DFT results

* ZrAl2Ga (space group I4/mmm, #139): PET-OMAD-S (machine-learned potential) shear modulus (VRH average) 74.70 GPa, Young's modulus E in the Hill approximation 179.3 GPa, elastic stiffness constant C11 184.4 GPa, elastic stiffness constant C12 98.17 GPa, elastic stiffness constant C13 38.12 GPa, elastic stiffness constant C33 187.0 GPa
* Sr4TeSe3 (space group Pmmm): r2SCAN static dielectric constant ε_0 11.1
* rhombohedral KIO3 (space group R3m, #160): PBEsol cell volume per atom 17.2 A^3/atom [measured: KIO3 (P1): volume 17.76 Å³/atom (diffraction)]
* InAl2SbAs2 (space group Cm, #8): PBEsol+D3(BJ) m_e* 0.06 mₑ
* Au2MnGeSe4 (space group I-42m, #121): HSE06 computed E_gap 0.00 eV
* NiAg2Sn2 (space group P-6m2, #187): LDA density of states within about 0.2 eV of the Fermi energy 0.389 states/eV per atom
* In5P4Sb (space group Cm, #8): HSE06 lowest zone-centre optic mode frequency (negative when imaginary) 46.69 cm-1
* NbIrSn (space group F-43m), +1.6% biaxial strain in the (001) plane, other dimensions held: r2SCAN strain energy 12.47 meV/atom, avg. in-plane stress (+ = tension) 6.297 GPa
* LiAlSiO4 (space group I-4, #82): PET-MAD-S 1.6 (machine-learned potential) (remark: without LO-TO splitting) maximum zone-center phonon frequency (no LO-TO splitting) 933 cm-1
* Sn3S4Se2 (space group Cm): rVV10 heat of formation -0.42 eV atom⁻¹
* Zn3SnS4 (space group P4/mmm, #123): LDA density of states within about 0.2 eV of the Fermi energy 0.160 states/eV per atom
* Al2Se5 (space group I4/m, #87): HSE06 computed E_g (direct) 2.561 eV